Calculated properties

## tungsten molybdenum silicide WMo2Si6 in Fmmm
r2SCAN+SOC results
ΔHf: -0.41 eV/atom

## B2 TiRu in Pm-3m, (110) surface, 6.5 Å film
DFT-PBEsol results
E_vac − EF: 4.66 eV

## Li2AgVS3Se in Cm
SCAN results
optical absorption threshold at 10 per micron: 2.018 eV
589 nm reflectivity: 22.98 %
real part of the complex refractive index at 589 nm: 2.687
extinction coefficient κ (λ = 589 nm): 0.601
real part of the complex refractive index at 193 nm: 1.694
extinction coefficient κ (λ = 193 nm): 0.521

## ordered Ga0.25Al0.75N in P-4m2, Al-site Zn (Zn_Al) (site 2 of 2), 1 in 24
r2SCAN+D3(BJ) results
theoretical max. energy gap near EF: 3.630 eV
theoretical electronic gap between occupied and empty levels: 0.000 eV
observed: Ga0.25Al0.75N (alloy, wurtzite, P63mc): band gap = 5.25 eV (film, 300 K, deep-UV photoluminescence)

## ordered Mg0.25Cd0.25Zn0.5O in I-4m2, (100) face, 6.6 Å film
DFT-HSE06 results
theoretical lowest direct bandgap: 2.922 eV

## strontium bismuth sulfide Sr3BiS4 in I4/mmm, neutral H interstitial defect (H_i), 32-atom cell
DFT-HSE06 results
electronic density of states near the Fermi level (within about 0.4 eV): 0.116 states/eV per atom

## calcium yttrium scandium selenide CaYSc2Se4 in P2/m, neutral Y on the Ca site (Y_Ca), 32-atom cell, from the pure elements
DFT (LDA) results
remark: doubtful: it includes the strain energy of another functional's geometry
formation enthalpy: 0.35 eV

## LaCrF6 in Fm-3m
DFT-PBEsol results
remark: doubtful
hole eff. mass (directional harmonic avg.): 8.079 m_0

## lead zirconate in Imma, neutral O-site vacancy (V_O) (site 1 of 2), 30-atom cell, from the pure elements
SOGGA results
remark: doubtful: it includes the strain energy of another functional's geometry
formation enthalpy: 5.06 eV

## intermetallic Mg2TiPd9 in P4/mmm, neutral Pd-site vacancy (V_Pd) (site 2 of 4), 48-atom cell
TM results
electronic density of states near the Fermi level (within about 0.4 eV): 0.818 states/eV per atom

## AlBN2 in R3m, (11-20) face, 4.3 Å film
DFT-PBEsol results
surface energy per unit area: 1.81 J/m²

## tantalum titanium carbide Ta6TiC7 in R-3m
HSEsol results
electronic density of states near the Fermi level (within about 0.4 eV): 0.252 states/eV per atom

## Cs3Cl2Br in P-3m1
DFT-r2SCAN results
lattice constant a: 5.025 angstrom
c-axis length: 12.31 angstrom

## ordered Mg0.5Cd0.25Hg0.25Te in I-4, Te-site Sb (Sb_Te), 1 in 16
DFT (LDA) results
remark: doubtful: the moment doesn't fit the electron count, so bands are partly filled on this k-mesh
total magnetization of the cell: 0.827 μB
largest atomic spin magnetic moment: 0.153 μB

## intermetallic CaCuBi in Pnma, (010) face, 11.5 Å film
HISS results
valence band maximum below the vacuum level: 3.77 eV

## Hf3Cr3As2P in P-6
r2SCAN+rVV10 results
cell volume per atom: 14.8 Å3/atom